Task: estimate the GW (G0W0@PBE) result for ZrTiO4 in C2 (+3% biaxial strain in the (001) plane, other dimensions held).
Answer: calculated smallest direct gap 5.104 eV
In experiments on unstrained ZrTiO4 (alloy, Pbcn), the band gap is 3.65 eV (diffuse reflectance at room temperature).

Task: estimate the bond-order (force field) result for Cd₅Se₃Te₂ in R3m (under uniaxial strain of +1.5% in the [0001] direction).
Answer: lowest optical phonon at the zone centre (negative if imaginary) 29.63 cm⁻¹

Task: estimate the r2SCAN result for GaH₄Rb in F4̄3m (+0.5% biaxial strain parallel to (111)).
Answer: volume 18.0 Å³/atom

Q: What does rev-vdW-DF2 give for Ba₃Bi₂Sb₂SrZn₂ in Pm?
A: The density of states within about 0.2 eV of the Fermi level is 0.123 states/eV per atom.

Task: estimate the optB88-vdW result for AlAsSnSe in P3m1.
Answer: hole mass (harmonic mean over directions) 0.218 m_e, shear modulus (Hill average) 18.17 GPa, Young's modulus (Hill average) 45.26 GPa, elastic constant C11 86.79 GPa and elastic constant C12 21.11 GPa

Task: estimate the r2SCAN+D3(BJ) result for SnHfSSe3 in P3m1.
Answer: lowest optical phonon at the zone centre (negative if imaginary) 21.99 cm⁻¹

Q: What does OFR2 give for In3SbTe2 in Immm?
A: The density of states within about 0.2 eV of the Fermi level is 0.301 states/eV per atom.

Task: estimate the r2SCAN result for LaSF (lanthanum fluoride sulfide) in P6̄m2.
Answer: energy relative to the P4/nmm structure 69.27 meV/atom

Task: estimate the r2SCAN+D4 result for Al₄GaP₅ in Imm2.
Answer: volume 20.3 Å³/atom

Q: What does MS2 give for AsAuGe in R3m?
A: The hole mass (harmonic mean over directions) is 0.227 m_e.

Q: What does r2SCAN+SOC give for HfZr₂ in P6/mmm (-0.5% biaxial strain parallel to (0001))?
A: The volume is 22.4 Å³/atom.

Q: What does r2SCAN+rVV10 give for CuIn₂SnSr in I4mm (remark: doubtful: it includes the strain energy of another functional's geometry)?
A: The formation energy is -0.43 eV/atom.

Task: estimate the PBEsol result for AlNbO₄ (aluminium niobate) in F4̄3m.
Answer: calculated smallest direct gap 5.196 eV

Task: estimate the r2SCAN result for As₂MgNa₂Zn in P4̄m2.
Answer: electron effective mass 0.11 m_e

Q: What does PET-OMAD-S (machine-learned potential) give for chalcopyrite copper indium ditelluride (-1% biaxial strain parallel to (110))?
A: The volume is 29.4 Å³/atom.
When unstrained CuInTe2 (I-42d) is measured, the volume is 29.33 Å³/atom (diffraction).

Q: What does HSE06 give for HT-lithium cobaltate (under uniaxial strain of +1.2% in the [11̄00] direction)?
A: The calculated band gap is 4.19 eV.